Q: What does r2SCAN+D3(BJ)-ATM give for In₂GaPSb₂ (space group P3m1, No. 156)?
A: The volume per atom is 29.5 Å3/atom.

Q: What does DFT-PBEsol give for MgPtCuPb (space group F-43m)?
A: The volume per atom is 17.4 Å3/atom.

In the lab, MgV2O4 (Fd-3m) shows a volume of 10.66 Å³/atom (diffraction).
Q: What does DFT-r2SCAN give for cubic spinel MgV₂O₄ (remark: not the ground state)?
A: The volume per atom is 10.5 Å3/atom.

Q: What does DFT-HSE06 give for the cesium rubidium potassium hydride Cs₂RbKH₄ (space group P4/mmm, No. 123)?
A: The volume per atom is 29.5 Å3/atom.

Q: What does DFT-PBEsol give for CaAgRhH6 (space group F-43m) (-1.5% uniaxial strain along [001])?
A: The volume per atom is 9.1 Å3/atom.

Q: What does DFT-HSE06 give for AgAu₂TeSe₃Br (space group Cm, No. 8) (remark: doubtful: it relaxed to a cell whose proportions differ from the given one's by over 8%)?
A: The volume per atom is 29.8 Å3/atom.

Q: What does LAK give for the tin telluride SnTe₃ (space group P4/mmm, No. 123)?
A: The volume per atom is 34.5 Å3/atom.

Q: What does DFT-HSE06 give for MnIrCoPb intermetallic (space group F4̄3m, No. 216) (pressurized to 12 GPa)?
A: The volume per atom is 14.8 Å3/atom.

Task: estimate the DFT-r2SCAN result for the rubidium nickel bismuth fluoride RbNiBiF₆ (space group P3, No. 143).
Answer: volume per atom 17.2 Å3/atom

Q: What does DFT-r2SCAN give for Zr4CN3 (space group Amm2)?
A: The volume per atom is 12.6 Å3/atom.

Q: What does HSE12s+SOC give for NbW2TiC4 (space group Cmm2)?
A: The volume per atom is 10.6 Å3/atom.

Q: What does DFT-HSE06 give for WTiSi3C5 (space group P3m1)?
A: The volume per atom is 11.3 Å3/atom.

When CdTe (F-43m) is measured, the volume is 34.01 Å³/atom (diffraction).
Q: What does WC give for cadmium telluride (CdTe)?
A: The volume per atom is 33.9 Å3/atom.

Q: What does DFT-PBEsol give for SnGe3S2Se2 (space group R3m) (at 1.5 GPa)?
A: The volume per atom is 21.1 Å3/atom.

Experimentally, LiNbO3 (R3c) has a volume of 10.62 Å³/atom (293 K, diffraction).
Q: What does DFT-HSE06 give for ferroelectric LiNbO3 (space group R3c)?
A: The volume per atom is 10.5 Å3/atom.

Task: estimate the r2SCAN+D3(BJ) result for Ga₂Al₂Te₅S (space group Cm, No. 8).
Answer: volume per atom 28.2 Å3/atom

Q: What does DFT-HSE06 give for W₈Hg intermetallic (space group I4/mmm, No. 139)?
A: The volume per atom is 16.3 Å3/atom.

Experimentally, Sc2O3 (Ia-3) has a volume of 11.89 Å³/atom (296 K, diffraction).
Task: estimate the rigid-ion Morse (force field) result for B-type scandium oxide (space group C2/m, No. 12).
Answer: volume per atom 11.6 Å3/atom

Task: estimate the HISS result for BaNi₂Ge₂O₇ (space group I4/mmm, No. 139) (remark: not the ground state).
Answer: volume per atom 10.5 Å3/atom

Q: What does HISS give for Cd₃Al₃Sb₃S₂O (space group Cm, No. 8)?
A: The volume per atom is 25.2 Å3/atom.

Q: What does HISS give for KGaTe2 (space group I4/mcm)?
A: The volume per atom is 32.5 Å3/atom.

Q: What does DFT-r2SCAN give for the cesium sodium arsenide CsNa₂As (space group R3m, No. 160)?
A: The volume per atom is 37.1 Å3/atom.

Task: estimate the SOGGA11 result for Ga₃AlNAs₃ (space group Pm, No. 6).
Answer: volume per atom 19.2 Å3/atom

Task: estimate the DFT-HSE06 result for monoclinic copper germanium sulfide (+0.75% isotropic strain within the (001) plane).
Answer: volume per atom 18.8 Å3/atom